First-principles data

AuSeCl (P-1) was studied in optB86b-vdW, where its volume equals 26.4 Å³/atom.
ZrGa2 (P6/mmm, No. 191) was studied in SOGGA, where its volume equals 17.1 Å³/atom. When ZrGa2 (Cmmm) is measured, the volume is 17.69 Å³/atom (diffraction).